{"compound": "PrSnH", "space_group": "Cmcm", "system": "neutral Pr vacancy", "method": "r²SCAN", "remark": "4f moments left out", "change in net magnetic moment per vacancy [μB]": 0.00}
{"compound": "Ru2CeCP", "space_group": "Cmcm", "system": "(110) slab", "method": "r²SCAN", "workfunction [eV]": 2.00}
{"compound": "Ga2BeLa2O7", "space_group": "P-421m", "method": "HSE06", "mean atomic volume [Å3/atom]": 13.2}
{"compound": "AgGdGe", "space_group": "P-62m", "system": "(10-10) slab", "method": "r²SCAN", "surface energy γ [J/m^2]": 1.37}
{"compound": "Sc2H3P3O9", "space_group": "Pnma", "method": "r²SCAN", "mass density [g cm⁻³]": 2.75, "decomposition energy (negative if stable) [meV/atom]": 79, "cohesive energy Ec [eV per atom]": 5.34}
{"compound": "GaHf2N", "space_group": "P63/mmc", "method": "r²SCAN", "formation energy [eV per atom]": -1.24}
{"compound": "MnCaSrO4", "space_group": "I4mm", "method": "r²SCAN", "magnetization M [μ_B/atom]": 0.00}
{"compound": "Fe4LuGe2", "space_group": "Pnnm", "method": "r²SCAN", "maximum local magnetic moment [μB]": 2.64, "magnetization [T]": 1.09, "magnitude of the spin polarization at the Fermi level [%]": 9, "energy of the lowest non-ferromagnetic order relative to the ferromagnetic state [meV per magnetic atom]": 21, "experimental value": "ordered moment = 0.44 μB (for Fe, by neutron diffraction)"}
{"compound": "PtPdF6", "space_group": "R-3", "method": "r2SCAN0", "maximum local magnetic moment [μB]": 1.52, "magnetization [T]": 0.22, "energy of the lowest non-ferromagnetic order relative to the ferromagnetic state [meV per magnetic atom]": 2, "experimental value": "saturation moment per atom = 0.212 μB (LiSbF6 type, 4.2 K, magnetization vs 1/H)"}
{"compound": "MoW7Rh16O48", "space_group": "Fmmm", "system": "(010) slab", "method": "r²SCAN", "surface energy γ [J/m^2]": 1.33}
{"compound": "Sn4Ni15V", "space_group": "P4/mmm", "system": "(001) slab, without spin polarization", "method": "r²SCAN", "surface energy γ [J/m^2]": 1.87}
{"compound": "ordered Mg0.2Hg0.8Te", "space_group": "I-4m2", "system": "(100) slab, against: water", "method": "r2SCAN+rVV10", "ionisation potential from a semi-local functional [eV]": 5.11, "electron affinity Eea calculated with a semilocal XC functional [eV]": 4.92}
{"compound": "TiRh8Ga7F48", "space_group": "R-3", "method": "r2SCAN0", "remark": "the magnetic order is undecided", "magnetization M [μ_B/atom]": 0.02}
{"compound": "GaCd2AgTe4", "space_group": "I-4", "method": "r2SCAN+rVV10", "formation energy [eV per atom]": -0.40}
{"compound": "Er3Mg4", "space_group": "I4/mmm", "method": "r²SCAN", "remark": "4f moments left out", "magnetization M [μ_B/atom]": 0.00}
{"compound": "Zn2SrAs2", "space_group": "P-3m1", "method": "G0W0 with spin-orbit coupling", "calculated VBM–CBM gap [eV]": 1.16}